| Formula | Symmetry | System | lab value | Theory | Result |
|---|---|---|---|---|---|
| HgMo2O7 | Cmc21 | - | - | r²SCAN+D4 | G-modulus 32 GPa; modulus of elasticity 81 GPa |
| Cs₂GaReN₄ | I4̄ | - | - | HSE | theoretical band gap 3.46 eV |
| bixbyite Al2O3 | Ia-3 | - | Al2O3 (phase not stated): cohesive energy = 3076 kJ/mol (298 K, standard enthalpy of atomisation); Al2O3 (sapphire, R-3c): density = 3.98 g/cm³ (293 K) | r²SCAN | density 3.86 g cm⁻³; energy relative to competing phases 40 meV atom⁻¹; energy of cohesion 6.41 eV/atom |
| ScO(NO₃) | I4 | - | - | r²SCAN+rVV10 | density 2.84 g cm⁻³; energy of cohesion 5.17 eV/atom |
| AcCuTe₂ | R3̄m | - | - | HSE | theoretical direct band gap 3.03 eV; bandgap calculated with spin–orbit coupling (SOC) 2.25 eV |
| Mn₂FeRh₄Sb | I4/mmm | (112) surface | - | r²SCAN | surface energy σ 1.76 J m-2 |
| Ta₃NbO₄(AsO₄)₄ | P2₁ | - | - | r²SCAN | magnetic moment 0.00 μB per atom |
| HfTiPd₂ | I4/mmm | - | - | r²SCAN | maximum local magnetic moment 0.87 μB; magnetization 0.00 T; magnitude of the spin polarization at the Fermi level 0.00 %; FM stabilisation energy against the most favourable competing order -8 meV per magnetic atom |
| Nb₅Si₃ | I4/mcm | (111) surface | - | r²SCAN | surface energy σ 2.69 J m-2 |
| ZnMnO2 | I41/amd | - | - | HSE | maximum local magnetic moment 4.24 μB; magnetization 0.00 T; FM stabilisation energy against the most favourable competing order -56 meV per magnetic atom |
| berlinite-type GaPO₄ | - | - | band gap = 7.1 eV | HSE | theoretical band gap 6.63 eV |
| AuSnAsTe | R3m | - | - | r²SCAN+rVV10 | density 7.21 g cm⁻³; energy of cohesion 3.22 eV/atom; D(EF) 0.266 per eV per atom |
| Ta₂VB₆ | P6/mmm | - | - | GGA-PBEsol | G-modulus 227 GPa; modulus of elasticity 547 GPa |
| ZrSnGe | Cmcm | (010) surface | - | RPBE | energy of hydrogen adsorption with the revised Perdew–Burke–Ernzerhof (RPBE) functional 0.11 eV |
| Sr₃Al₂Si₃O₁₂ | Ia3̄d | - | volume = 10.96 Å³/atom (diffraction) | r²SCAN | volume 11.2 A^3/atom |
| Pb₁₁GdSbTe₁₇ | P1 | (010) surface | - | r²SCAN+rVV10 | surface energy σ 0.37 J m-2 |